{"formula": "α-MoB2", "sg": "P6/mmm", "xc": "PBEsol", "electronic density of states near the Fermi level (within about 0.2 eV) [states/eV per atom]": 0.484, "average band velocity magnitude at E_F [10⁵ m/s]": 6.524}
{"formula": "MgZn5Se3Te3", "sg": "P3m1, No. 156", "case": "shear strain of +3.38% between the [11-20] and [0001] directions", "xc": "vdW-DF-cx", "remark": "doubtful: the differences between the cells may be largely numerical noise or rounding", "hole effective mass (harmonic mean over directions) [m0]": 0.255}
{"formula": "Y2InN3", "sg": "P-3m1, No. 164", "case": "-2% strain applied along the [0001] axis", "xc": "LDA", "ΔE vs. the undeformed cell [meV/atom]": 4.995, "uniaxial stress (+ tensile, − compressive) [GPa]": -5.771}
{"formula": "bct Sn", "sg": "I4/mmm, No. 139", "xc": "PBE+D3(BJ)", "theoretical energy gap [eV]": 0.0, "measured": "Sn (α, Fd-3m): band gap 0.0 eV (300 K)"}
{"formula": "MgCo6Ge6", "sg": "P6/mmm", "case": "-0.5% biaxial strain in the (10-10) plane", "xc": "PBE", "V/N [Å³/atom]": 13, "measured": "unstrained MgCo6Ge6 (P6/mmm): volume 13.27 Å³/atom (diffraction)"}
{"formula": "AlB5N4P2", "sg": "Amm2, No. 38", "case": "under 4.5 GPa pressure", "xc": "HSE06@PBE", "theoretical energy gap [eV]": 1.2}
{"formula": "Ga4Se3S", "sg": "R3m", "case": "+1.6% biaxial strain in the (0001) plane", "xc": "PBE+D3(BJ)", "lattice strain perpendicular to the (0001) planes [%]": -1.018}
{"formula": "ScAlPAs", "sg": "Pmn21, No. 31", "case": "at the lattice parameters of InAlPAs", "xc": "PBEsol", "theoretical energy gap [eV]": 1.3}
{"formula": "KYHf2S6", "sg": "Amm2, No. 38", "xc": "WC", "hole effective mass (harmonic mean over directions) [m0]": 0.809}
{"formula": "alpha-cristobalite SiO2", "case": "(110) in-plane biaxial strain of +2%", "xc": "LDA", "V/N [Å³/atom]": 14, "measured": "unstrained SiO2 (P41212): volume 14.36 Å³/atom (301 K, diffraction)"}
{"formula": "fluorite CdF2", "xc": "RPBE", "V/N [Å³/atom]": 14, "measured": "volume 13.03 Å³/atom (diffraction)"}
{"formula": "HfSiCSn", "sg": "Pmm2, No. 25", "case": "at the lattice parameters of GeSiCSn", "xc": "PBE", "average nearest-neighbour interatomic distance [Å]": 2.128, "⟨d_NN⟩ (Hf site, 2-fold coordination) [Å]": 2.580}
{"formula": "BaAl2TiO6", "sg": "R32, No. 155", "xc": "r²SCAN", "V/N [Å³/atom]": 11}
{"formula": "Ca3AsSb", "sg": "Pm-3m, No. 221", "case": "-2.4% strain applied along the [110] axis", "xc": "GW (G₀W₀@PBE)", "theoretical energy gap [eV]": 0.9}
{"formula": "GeSe", "case": "freestanding sheet", "xc": "WC", "theoretical minimum vertical band gap [eV]": 0.903}
{"formula": "NbReS3Se", "sg": "P3m1, No. 156", "xc": "PBE+D3(BJ)", "V/N [Å³/atom]": 18}